Simulation summary

crystal & symmetry & system & functional & calculated band gap Eg [eV] & measured \\
\hline
ordered Ga0.75Al0.25P0.5As0.5 & Amm2 & [010] axis strained uniaxially by -1.2% & PBEsol+D3(BJ) & 0.98 & - \\
ordered Hf0.6Zr0.4S2 & P-3m1 & shear strain of +4.5% between the [1-100] and [11-20] directions & vdW-DF & 0.68 & - \\
Sn3N4 & I-43d & - & PBE0@PBE & 1.59 & Sn3N4 (Fd-3m): band gap = 1.6 eV (powder, soft X-ray absorption and emission spectroscopy) \\
LaSi2NbO8 & I-4m2 & (001) in-plane biaxial strain of +2.25% & PBE0@PBE & 4.93 & - \\
GaAlN2 & R3m & R3m order with 50% unlike pairs & PBE & 2.54 & - \\
GeSi2O6 & C222 & - & PBE0@PBE & 7.34 & - \\
cinnabar mercury(II) telluride & - & - & PBE & 0.46 & HgTe (F-43m): band gap = 0.0 eV (300 K) \\
CdHgSTe & R3m & +0.75% shear strain between [1-100] and [0001] & PBE & 0.00 & - \\
Li2CaTa2O7 & I4/mmm & - & HSE06@PBE & 4.00 & - \\
GaAlSb2 & P3m1 & - & PBE0@PBE & 1.58 & - \\
magnesium ditantalate (MgTa2O6) & P42/mnm & under 4 GPa & HSE06@PBE & 4.86 & MgTa2O6 (P42/mnm): optical gap = 4.28 eV (at an unstated temperature, from the absorption edge in transmission, on a single crystal) \\
Mg2ZnO3 & Immm & (010) in-plane biaxial strain of -1.6% & PBE0@PBE & 5.67 & - \\
wurtzite boron nitride & - & - & LDA & 5.02 & BN (hexagonal, P63/mmc): band gap = 6.4 eV (approximate) \\
Cd3ZnS4 & Pm & +1% biaxial strain in the (001) plane & HSE06@PBE & 2.19 & - \\
TaWMo2N4 & P3m1 & - & WC & 0.00 & - \\
rutile GeO2 & P42/mnm & - & revPBE & 1.22 & band gap = 4.68 eV (rutile) \\